formula	space group	case	theory	remark	result	measured
orthorhombic WTiO5	Pmn21	(100)-plane biaxial strain: +1.5%	GGA-PBE	-	longest distance from W to its first shell of neighbours 2.208 Å; strain normal to the (100) plane -0.834 %	-
cubic ordered Ba0.5Sr0.5Hf0.5Ti0.5O3	F-43m	-	GGA-PBE	doubtful: it includes the strain energy of another functional's geometry	formation energy -3.18 eV/atom	-
tetragonal Cu2Mn2AsPb	P4mm	-	SevenNet-l3i5 (machine-learned potential)	-	bulk modulus 71 GPa	-
hexagonal AgCo	P-6m2	-	PW91	doubtful	net magnetic moment 0.85 μB/atom	-
rhombohedral AlBNAs	R3m	(0001)-plane biaxial strain: -2.25%	RPBE	without LO-TO splitting	highest zone-center phonon frequency 838 cm-1	-
monoclinic HfGe2SiO8	C2	-	MACE-MPA-0 (machine-learned potential)	-	bulk modulus 18 GPa	-
cubic Ga4Cr	Im-3m	-	GGA-PBE	-	formation energy -0.15 eV/atom	-
ZnGeN2	P21/c	-	HSE06@PBE	-	calculated smallest direct gap 3.010 eV	ZnGeN2 (Pna21): band gap 3.3 eV (approximate value)
rhombohedral RuZnP2	R3m	-	MS2	-	density of states within about 0.2 eV of the Fermi level 0.684 states/eV per atom; mean Fermi velocity 3.789 10⁵ m/s	-
orthorhombic ordered TlGaSe0.5Te1.5	Pma2	-	GGA-PBEsol	-	formation energy -0.37 eV/atom	-
Re2S3Te	P3m1	-	PBE+D3(BJ)	-	density of states within about 0.2 eV of the Fermi level 0.685 states/eV per atom; spin polarisation near the Fermi level 19.58 %; largest spin moment on one atom 0.470 μB	-
CsCl-type AlNi	-	-	PW91	-	density of states within about 0.2 eV of the Fermi level 0.419 states/eV per atom; mean Fermi velocity 7.022 10⁵ m/s; shear modulus (Hill average) 70.74 GPa; Young's modulus (Hill average) 185.0 GPa; elastic constant C11 205.3 GPa; elastic constant C12 137.2 GPa	shear modulus 71.5 GPa (polycrystal, 295 K), Young's modulus 188 GPa (B2, polycrystal, 298 K, stoichiometric), C11 212 GPa (B2, single crystal, 298 K), C12 137 GPa
TiVO4	P21/c	+1% biaxial strain in the (001) plane	LDA	-	largest spin moment on one atom 0.803 μB; energy relative to the unstrained cell 2.211 meV/atom; mean in-plane stress, positive in tension 4.026 GPa	-
tetragonal Na5Au3O4	I4/mmm	-	MACE-MPA-0 (machine-learned potential)	without LO-TO splitting	highest zone-center phonon frequency 542 cm-1	-
rutile ZnF2	P42/mnm	+0.75% shear strain between [001] and [100]	PBEsol0	-	calculated band gap 6.61 eV	unstrained ZnF2 (P42/mnm): band gap 7.0 eV
GaAlNP	P3m1	-	LDA	-	volume 15.2 Å³/atom	-
monoclinic SnZrO4	P2/c	-	GGA-PBE	-	volume 14.5 Å³/atom	-
CuPt-ordered GaP0.5As0.5	R3m	fixed Al2PAs cell	GGA-PBEsol	-	mean distance to the nearest neighbour 2.390 Å; mean distance from the Ga site to its 4 nearest neighbours 2.415 Å	-
tetragonal Ga2FeMn	P4/mmm	-	PET-OMat-S (machine-learned potential)	-	lowest optical phonon at the zone centre (negative if imaginary) 117.9 cm⁻¹	-
CrAgP2Se6	-	free-standing 2D crystal, +1.2% in-plane uniaxial strain perpendicular to the shortest lattice vector	HSE	-	electron affinity 4.26 eV	-
BiSbS3	-	sheet, +0.8% biaxial strain in its plane	GGA-PBE	doubtful	ionization energy 6.07 eV	-
rhombohedral CaCNSb	R3m	external pressure of 0.5 GPa	GGA-PBEsol	-	volume 22.1 Å³/atom	-
ScAlO3	R32	-	revPBE	doubtful: it includes the strain energy of another functional's geometry	formation energy -3.08 eV/atom	-
MgZnSiO4	Imma	+0.8% biaxial strain in the (001) plane	GGA-PBEsol	-	volume 9.9 Å³/atom	-